{"formula": "NiO", "sg": "Cmce", "case": "in the CuO lattice", "expt.": "unstrained NiO (Fm-3m): ordered moment 1.698 μB (for Ni, 300 K, neutron powder diffraction)", "xc": "SCAN", "largest spin moment on one atom [μB]": 1.686}
{"formula": "TlPrS2", "sg": "R-3m", "case": "on the lattice of KPrS2", "xc": "HSE06 hybrid DFT", "largest spin moment on one atom [μB]": 1.894}
{"formula": "Eu2H3Cl", "sg": "P-3m1", "case": "biaxially strained by +1.6% in the (0001) plane", "xc": "PBEsol+SOC", "largest spin moment on one atom [μB]": 6.587, "largest orbital moment on one atom, in size [μB]": 0.113}
{"formula": "CaTiH5", "sg": "Imma", "xc": "HSE06 hybrid DFT", "largest spin moment on one atom [μB]": 0.614}
{"formula": "Hf3VS2Se6", "sg": "P3m1", "xc": "HSE06+D3(BJ)", "largest spin moment on one atom [μB]": 1.383}
{"formula": "beta-O", "sg": "R-3m", "case": "-2% biaxial strain in the (0001) plane", "xc": "HSE06+D3", "largest spin moment on one atom [μB]": 0.831, "energy relative to the unstrained cell [meV/atom]": 1.526, "mean in-plane stress, positive in tension [GPa]": -0.233}
{"formula": "C14H10Br4FeS9", "sg": "P-1", "xc": "rVV10+SOC", "largest spin moment on one atom [μB]": 3.625, "largest orbital moment on one atom, in size [μB]": 0.072}
{"formula": "VMo2Se2Te4", "sg": "P3m1", "xc": "rVV10", "largest spin moment on one atom [μB]": 1.060}
{"formula": "Na2NiSnO4", "sg": "P2/m", "case": "moments aligned in the same direction", "xc": "PBEsol+U", "largest spin moment on one atom [μB]": 1.679}
{"formula": "MnGa2Se4", "sg": "I-4", "case": "+1% strain along [001], no Poisson relaxation", "expt.": "unstrained MnGa2Se4 (I-4): ordered moment 4.8 μB (for Mn, neutron powder diffraction at 4.2 and 3 K)", "xc": "HSE06 hybrid DFT", "largest spin moment on one atom [μB]": 4.497, "median energy of the optical transitions [eV]": 6.334, "energy relative to the unstrained cell [meV/atom]": 0.515, "uniaxial stress, positive in tension [GPa]": 0.556}
{"formula": "Zn2CrSe4", "sg": "P-42m", "xc": "HSE06 hybrid DFT", "largest spin moment on one atom [μB]": 2.505}
{"formula": "WMo2VSe8", "sg": "P3m1", "xc": "vdW-DF2", "largest spin moment on one atom [μB]": 1.016}
{"formula": "BiFeO3", "sg": "P4mm", "case": "+3% uniaxial strain along [100]", "expt.": "unstrained BiFeO3 (rhombohedrally distorted perovskite, R3c): ordered moment 4.11 μB (single crystal, for Fe)", "xc": "SCAN", "largest spin moment on one atom [μB]": 3.948}
{"formula": "Dy2CuO4", "sg": "I4/mmm", "xc": "HSE06 hybrid DFT", "remark": "doubtful", "largest spin moment on one atom [μB]": 4.913}
{"formula": "Ba2Ni3P3", "sg": "Immm", "xc": "GGA-PBEsol", "remark": "doubtful", "largest spin moment on one atom [μB]": 0.098}
{"formula": "TlFeMo2O8", "sg": "P-3m1", "xc": "PBE+U", "largest spin moment on one atom [μB]": 4.350}